[r²SCAN] A15 Cr3Pt (Pm-3n): unit-cell parameter a = 4.637 Å, theoretical density = 11.70 g/cm3, average nearest-neighbor distance = 2.387 Å, shortest bond length from Cr to its first coordination sphere = 2.318 Å, longest Cr bond length in the first coordination shell = 2.840 Å [experiment: a = 4.706 Å (A15)]
[r²SCAN] Zr3GeO8 (I-42m): atomic volume = 11.0 Å³/atom [experiment: volume = 10.91 Å³/atom (diffraction)]
[HISS+SOC] WRhAl (P3112): atomic volume = 14.4 Å³/atom
[r²SCAN] Si5GeSn4 (R3m), at 1 GPa: ΔV/V0 = -1.464 %